Within r²SCAN+rVV10, the rhodium oxide RhO2 (Pbcn) is found to have a formation enthalpy of -0.96 eV/atom. Measurements on RhO2 (P42/mnm) find a formation enthalpy of -245 kJ/mol (extrapolated from measurements at 850 to 1,050 K, at 298 K, from a solid-state electrochemical cell's emf). the cesium potassium bromide CsK8Br (P3m1) was studied in optB86b-vdW, where its formation enthalpy equals -0.35 eV/atom. Al2Zn5Mg2O14H14Br4Cl2F4 (P1) was studied in r²SCAN+rVV10, where its formation enthalpy equals -1.70 eV/atom. Within r2SCAN, MgBeBN (P-3m1) is found to have a formation enthalpy of -0.80 eV/atom. ZrPbBaPoO6 (C2/c) was studied in HSE06, where its formation enthalpy equals -2.12 eV/atom. Within r2SCAN, intermetallic Fe3Ir (Fm-3m) is found to have a formation enthalpy of -0.16 eV/atom. Within r2SCAN, VLi6Se4Br3 (R3) is found to have a formation enthalpy of -1.36 eV/atom. Within r2SCAN, CaNa3B6C6 (P312) is found to have a formation enthalpy of -0.15 eV/atom. the tantalum tungsten silicide Ta2W3Si10 (I4/mmm) was studied in r²SCAN+rVV10, where its formation enthalpy equals -0.36 eV/atom. Within r²SCAN+U, the yttrium molybdenum oxide Y2Mo2O7 (I41/a) is found to have a formation enthalpy of -2.96 eV/atom. the lead scandium selenide PbSc2Se4 (P2/m) was studied in HSE06, where its formation enthalpy equals -1.54 eV/atom. SrCuPF (P4/nmm) was studied in r²SCAN+rVV10, where its formation enthalpy equals -2.00 eV/atom. the vanadium phosphide V4P7 (P-4m2) was studied in r2SCAN, where its formation enthalpy equals -0.51 eV/atom. MgAg2GeS4 (Pc) was studied in r2SCAN, where its formation enthalpy equals -0.66 eV/atom. Within r²SCAN+rVV10, In7Ge2P7 (R3m) is found to have a formation enthalpy of -0.25 eV/atom. Within r2SCAN, ThRu2P2 (P3221) is found to have a formation enthalpy of -1.12 eV/atom. the bismuth copper oxide BiCuO2 (P21/c) (no spin) was studied in r²SCAN+U, where its formation enthalpy equals -1.01 eV/atom. the scandium titanium oxide Sc2Ti5O13 (P-1) was studied in r2SCAN, where its formation enthalpy equals -3.44 eV/atom. Within HSE06, MgPd3O4 (Pm-3n) is found to have a formation enthalpy of -0.96 eV/atom. intermetallic Na3SnBi2 (Fmm2) was studied in r²SCAN+rVV10, where its formation enthalpy equals -0.33 eV/atom. TaIrGe (F-43m) was studied in r2SCAN, where its formation enthalpy equals -0.70 eV/atom. Within PBEsol, the copper zinc selenide CuZnSe2 (R3m) is found to have a formation enthalpy of -0.37 eV/atom. Within r²SCAN+rVV10, ordered CuAlTe1.5Se0.5 (Fmm2) is found to have a formation enthalpy of -0.46 eV/atom. the gold rhodium sulfide AuRhS2 (Pmmm) was studied in r2SCAN, where its formation enthalpy equals -0.24 eV/atom.